Computed values

When Y2OS2 (No. 14) is calculated with PBE0, the calculated Eg^dir is 4.439 eV.
When In2Ni3AgZr2 (No. 115) (-3% uniaxial strain along [001]) is calculated with SOGGA11, the calculated band-gap energy is 0.00 eV.
We ran r²SCAN+SOC on Hf2ReS3Se3 (Cm) (remark: doubtful: it includes the strain energy of another functional's geometry) and found that its formation energy from the elements is -1.10 eV/atom.
When PbSi7C3Ge5 (No. 160) (at 4 GPa) is calculated with r²SCAN, the average volume per atom is 17.4 Å³/atom.
When TaNb3Co4P4 (Pm) is calculated with TPSS, the D(E) averaged from about 0.4 eV below to about 0.4 eV above EF is 0.696 states/eV per atom.
We ran rSCAN on Na2CsSbSe4 (No. 121) (-0.8% uniaxial strain along [100]) and found that its calculated band-gap energy is 2.05 eV.
We ran PBEsol+SOC on VPt3 (Pm-3m) and found that its D(E) averaged from about 0.2 eV below to about 0.2 eV above EF is 1.058 states/eV per atom, its largest local magnetic moment (spin contribution) is 1.377 μB and its largest single-atom μ_orb (magnitude) is 0.033 μB. Experiment gives VPt3 (phase not stated) an ordered moment of 1 μB (for V, 1.7 K, atomically ordered).
When Ga5N3As2 (No. 8) is calculated with PBEsol, the average volume per atom is 15.1 Å³/atom.
When ZnPd4O8 (No. 166) is calculated with r²SCAN, the average volume per atom is 12.5 Å³/atom.
We ran PBEsol on Co5IrWTa (No. 38) (remark: without LO-TO splitting) and found that its ω_max(Γ) is 296 1/cm.
When Cd4HgO5 (I4/m) is calculated with SevenNet-0 (machine-learned potential), the average volume per atom is 14.0 Å³/atom.
When Ba4MgO5 (I4/m) is calculated with BLYP (remark: doubtful), the harmonic average of the effective mass of holes over crystal directions is 1.021 m₀.
We ran PET-OMAD-S (machine-learned potential) on AuY4AsSe2 (No. 74) and found that its average volume per atom is 23.8 Å³/atom.
When HfNi8 (I4/mmm) is calculated with PBEsol, the formation energy from the elements is -0.19 eV/atom.
We ran PBEsol on La2TaNbO8 (C2) and found that its bulk modulus K is 136 GPa.
We ran r²SCAN on SnPbTe2 (No. 2) (C2/m order) and found that its average volume per atom is 33.6 Å³/atom.
When PtAg2Sr (No. 63) (on the lattice of SrMg2Pt) is calculated with r²SCAN, the calculated band-gap energy is 0.00 eV.
When Sc3Sb2Se (Immm) is calculated with PBEsol, the average volume per atom is 22.9 Å³/atom.
We ran PET-OMat-S (machine-learned potential) on GaFeMnMo (No. 216) and found that its lowest zone-center optical phonon frequency (negative if imaginary) is 138.7 1/cm.
When Pt2TiS3Se3 (No. 156) is calculated with HSE06+D3, the calculated density is 6.867 g/cm^3, the average nearest-neighbor distance ⟨dNN⟩ is 2.434 angstrom, the unit-cell edge length a is 3.567 angstrom, the cell parameter along the c axis is 16.92 angstrom and the average distance from the Ti site to its 6 nearest neighbors is 2.498 angstrom.
When Al6PtNiRh4 (No. 12) is calculated with MACE-MPA-0 (machine-learned potential), the average volume per atom is 13.5 Å³/atom.
We ran PBEsol on Fe6ZrGe4 (R-3m) (spins 120° order) and found that its net spin moment is 0.00 μB per atom.
When Sb2InSn (No. 123) (-3% biaxial strain in the (001) plane) is calculated with HSE06, the mean in-plane normal stress in the tension-positive convention is -5.904 GPa.
We ran HSE06 on Au4Ca3Sr (No. 156) and found that its lowest zone-center optical phonon frequency (negative if imaginary) is 16.26 1/cm.
We ran TASK on β-MnO2 (No. 136) (+1.5% biaxial strain in the (001) plane, other dimensions held) and found that its largest local magnetic moment (spin contribution) is 2.985 μB. Experiment gives unstrained MnO2 (rutile, P42/mnm) an ordered moment of 2.34 μB (for Mn, neutron scattering).
We ran r²SCAN on Ta5CoRu5Pt (Imm2) (+4.5% shear strain between [010] and [001]) and found that its average nearest-neighbor distance ⟨dNN⟩ is 2.601 angstrom, its minimum first-shell distance around Ru is 2.566 angstrom and its longest Ru–neighbour distance in the first coordination sphere is 3.149 angstrom.
When SiGeS4 (No. 5) is calculated with PBEsol, the formation energy from the elements is -0.51 eV/atom.
When SrO (Pm-3m) (at 20 GPa) is calculated with PBEsol, the me* is 0.44 m₀. In experiments on SrO (Fm-3m) at ambient pressure, the electron mass is 0.77 m_e (polaron, Hall mobility).
We ran HSE06+D3 on C2Cl2FNS (No. 19) (+3.6% biaxial strain in the (001) plane, other dimensions held) and found that its calculated band-gap energy is 5.25 eV.
We ran HSE06 on Hf7TaN4 (No. 156) (-0.8% biaxial strain in the (0001) plane) and found that its D(E) averaged from about 0.4 eV below to about 0.4 eV above EF is 0.425 states/eV per atom, its energy relative to the unstrained structure is 2.794 meV per atom and its mean in-plane normal stress in the tension-positive convention is -3.642 GPa.
When CoIr2Mo (No. 40) (+1% uniaxial strain along [100]) is calculated with r²SCAN, the average volume per atom is 13.8 Å³/atom.
When TaVNi12In2 (I4/mmm) is calculated with r²SCAN, the calculated density is 10.06 g/cm^3, the average nearest-neighbor distance ⟨dNN⟩ is 2.501 angstrom, the unit-cell edge length a is 5.153 angstrom, the cell parameter along the c axis is 14.49 angstrom and the average distance from the Ta site to its 12 nearest neighbors is 2.545 angstrom.